Simulation summary

When HfNb2WSi2 (Fmm2) is calculated with PET-OMAD-S (machine-learned potential), the cell volume per atom is 16.0 A^3/atom. We ran HSE06 hybrid DFT on the β-NaFeO2-type zinc germanium nitride(010) surface (film 6.4 angstroms in thickness) and found that its calculated minimum direct band gap is 2.934 eV. In experiments on ZnGeN2 (Pna21), the band gap is 3.4 eV (vapor-liquid-solid grown, photoluminescence). We ran DFT (PBEsol) on Au2Ga5 (C2/c) and found that its lattice parameter a is 14.78 angstrom, its lattice parameter b is 6.886 angstrom, its c-axis length is 5.112 angstrom, its mass density is 10.10 g/cm3, its average nearest-neighbor distance is 2.587 angstrom and its β (conventional cell) is 110.1 deg. We ran DFT (PBEsol) on BaTb2PdO5 (P4/mbm) and found that its cell volume per atom is 13.7 A^3/atom. When it is measured, the volume is 14.06 Å³/atom (diffraction). When chalcopyrite copper gallium telluride is calculated with HSE06 hybrid DFT, the calculated max. energy gap near E_F is 1.307 eV and the calculated occupied-unoccupied gap is 1.307 eV. As measured, CuGaTe2 (I-42d) has a band gap of 1.24 eV (at about 300 K). When the (10-10) surface of Hf6VAs2 (P-62m) (6.4 Å film) is calculated with r2SCAN meta-GGA, the WF is 3.76 eV. We ran vdW-DF-cx on the (110) surface of CaYIr intermetallic (F4̄3m) (film 11.9 angstroms in thickness) and found that its WF is 2.38 eV. We ran DFT (PBEsol) on N substituting for O (next to 2 Al and 1 Ti) in Al4TiGeO10 (Amm2) (1 in 30) and found that its net spin magnetisation per cell is 1 Bohr magnetons and its maximum atom-resolved spin moment is 0.523 Bohr magnetons. When tin replacing arsenic in Cd₃AsI₃ (Pm) (1/4 substitution) is calculated with DD-r2SCANH (remark: doubtful), the calculated max. energy gap near E_F is 0.925 eV. We ran HSE06 hybrid DFT on the InGa₄AsSb₄(100) surface (Imm2) (film 8.7 angstroms in thickness) and found that its VBM depth below vacuum is 5.03 eV. When a neutral lanthanum-on-tellurium antisite (next to 4 Ca and 2 La) in calcium lanthanum telluride (CaLa₄Te₅) (I4/mmm) (50-atom simulation cell) is calculated with HSE06 hybrid DFT, the DOS near E_F (about ±0.4 eV) is 0.482 states/eV per atom. When a neutral As vacancy (site 3 of 4) in As8Te3 (C2/m) (33-atom cell) is calculated with rMS-RPBEl, the DOS near E_F (about ±0.4 eV) is 0.326 states/eV per atom.